Mn2AlGe2 in Cmce | DFT (r2SCAN) | density 6.47 g/cm³ | energy above competing phases 92 meV/atom | cohesive energy 3.66 eV/atom | states at Fermi level 0.34 per eV per atom
CuMnO2 in Pnma | a study of an altermagnet's splitting in HSE06 (with r2SCAN+U's k-mesh correction) (remark: from a coarse k-mesh) | mean altermagnetic splitting in HSE06 0.024 eV
HgBeTe2 in I-42d | r2SCAN+rVV10 | volume 27.7 Å³ per atom
Mg3B6C8 in P2_1/c | DFT (r2SCAN) | density 2.43 g/cm³ | energy above competing phases 25 meV/atom | cohesive energy 6.25 eV/atom
CaAlSi4N7 in P63mc, (11-20) surface | DFT (r2SCAN) | ionization potential 5.90 eV
TeSeO in P1 | r2SCAN+rVV10 | density 5.30 g/cm³ | energy above competing phases 35 meV/atom | cohesive energy 3.22 eV/atom
BiGa3O6 in Pbca | r2SCAN+rVV10 | density 7.19 g/cm³ | energy above competing phases 54 meV/atom | cohesive energy 4.78 eV/atom
B2N2Se in P1 | derived from diffusion Monte Carlo on cohesion (with LDA's fixed nodes) and from the RPA on formation and cohesion (on r2SCAN's orbitals) | shortfall of the RPA's cohesive energy 0.31 eV per atom
Cr3S4 in I4_1/amd | r2SCAN+U | volume 18.0 Å³ per atom [observed: Cr3S4 (C2/m): volume = 15.71 Å³/atom (diffraction)]
SnNb2O5 in P2/c | r2SCAN+rVV10 | density 5.76 g/cm³ | energy above competing phases 66 meV/atom | cohesive energy 6.41 eV/atom | states at Fermi level 0.21 per eV per atom
RaTe3 in P4_2/ncm | hybrid DFT (HSE06) | calculated band gap 1.21 eV
Al4Mo6O15 in R-3c | derived from the RPA on the spins' coupling (on r2SCAN+U's orbitals) | lead of the best antiparallel order over parallel spins by the RPA 697 meV per magnetic atom
Sc3Ga5O12 in Ia-3d | DFT (r2SCAN) | net moment 0.00 μB per atom
Rh(BF4)F2 in P-1 | r2SCAN+rVV10 | volume 11.1 Å³ per atom
KCrTe2 in R-3m | r2SCAN+rVV10 | volume 29.0 Å³ per atom
CuHgO2 in I4_1/a | r2SCAN+U | density 9.56 g/cm³ | energy above competing phases 41 meV/atom